formula, space group, case, functional, result, experiment
CsSb3Te2, Cm, -, r2SCAN+rVV10 with independent particles and HSE06's gap, high-frequency dielectric constant ε∞ in the independent-particle approximation 21.31; spread of the absorption onset energy E_onset between polarisations 0.09 eV; photovoltaic efficiency limit for an absorber thickness of 30 nm 16.4 %; absorption coefficient at 589 nm 58.01 per μm, -
Na3O(CN), P4mm, -, HSE06+D3, formation energy per atom -0.77 eV per atom, -
NO2Cl, P2_1, -, optB86b-vdW, theoretical E_gap 3.04 eV, -
Na2Zn(N3)4, I-42m, -, r2SCAN, cell volume per atom 19.2 Å³ per atom, -
ZrCuGe2, P4/nmm, -, r2SCAN, cell volume per atom 16.5 Å³ per atom, -
Na2HfH6, P-62m, -, HSE06, theoretical E_gap 4.70 eV, -
CaPbO2, C2/c, -, r2SCAN, magnetic moment per atom 0.00 Bohr magnetons per atom, -
SnGeCl2F2, P2_1, -, HSE06, theoretical E_gap 4.54 eV, -
Pb2BrCl3, Pmn21, -, DD-r2SCANH with spin-orbit coupling, theoretical E_gap 4.45 eV, -
YThTe4I, Pmm2, -, r2SCAN+rVV10, density ρ 5.82 g/cc; E_coh 4.49 eV per atom, -
RbSn2IBr4, I4/mcm, -, HSE06, theoretical E_gap 2.42 eV, -
CdSnO3, Pnma, temperature: 300, "Boltzmann equation in PET-MAD, on a structure that the potential relaxed and DFT didn't", "proportion of lattice thermal conductivity due to interband phonon tunnelling at 300 K (Boltzmann transport, machine-learned interatomic potential) 14 %; four-phonon scattering fraction for heat-carrying phonons at 300 K (BTE, MLIP) 15 %; phonon mean free path at which the normalized cumulative κL reaches 0.5 (BTE with an MLFF, T = 300 K) 17.3 nm", -
Ta2BSe2, R-3m, -, r2SCAN+rVV10, width of the hyperbolic energy window 0.17 eV; C*ab 6; CIELAB lightness 63; redness (a*) -1; b* component in CIE L*a*b* color space -6; minimum ħω_p over polarizations 1.61 eV, -
NaOH·H2O, Cc, -, PBEsol, magnetic moment per atom 0.00 Bohr magnetons per atom, -
SrPt2Cd2, P4/mmm, -, r2SCAN, bulk resistivity at room temperature 11.2 micro-ohm cm, -
CsCuHgTe2, I-4m2, -, r2SCAN, cell volume per atom 32.5 Å³ per atom, -
RhIrAl2, Fm-3m, -, PBEsol, theoretical E_gap 0.00 eV, -
RaIF, P4/nmm, -, r2SCAN, formation energy per atom -3.14 eV per atom, -
Ca2Pt2Hg, Immm, -, r2SCAN, ρph(300 K) along the best-conducting direction (r2SCAN) 10.24 micro-ohm cm, -
AgLuTe2, P-421m, -, r2SCAN, cell volume per atom 28.7 Å³ per atom, -
SrSn2Se4, Ama2, -, r2SCAN, cell volume per atom 30.5 Å³ per atom, "SrSn2Se4 (Fdd2): volume = 28.99 Å³/atom (293 K, diffraction)"
L12 ScIn3, -, -, r2SCAN+rVV10, magnetic moment per atom 0.00 Bohr magnetons per atom, -
β-Mg3As2, P-3m1, -, r2SCAN+rVV10, magnetic moment per atom 0.00 Bohr magnetons per atom, -
TlSbS2, R-3m, -, HSE06, theoretical minimum direct band gap 0.46 eV, "TlSbS2 (P-1): smallest direct gap = 1.69 eV (300 K, reflectivity)"
Ti2WGe2, Immm, -, r2SCAN, cell volume per atom 16.2 Å³ per atom, -
GdOsH4, C222_1, -, r2SCAN, cell volume per atom 9.2 Å³ per atom, -
NaLi(NO3)2, Pc, -, r2SCAN, cell volume per atom 10.9 Å³ per atom, -
LiInP2Se6, P-31c, -, HSE06, theoretical E_gap 1.94 eV, -
Hg2Zn2(SO4)3, R-3c, -, r2SCAN+rVV10, density ρ 5.27 g/cc; formation energy with respect to competing phases 80 meV/atom; E_coh 3.88 eV per atom, -
TlBC4N4, I4_1/a, -, r2SCAN, formation energy per atom 0.21 eV per atom, -
LuYCu2Sn2, P3m1, -, PBEsol, bulk resistivity at room temperature 19.3 micro-ohm cm, -
MgPt2Al4, R-3m, -, r2SCAN, formation energy per atom -0.84 eV per atom, -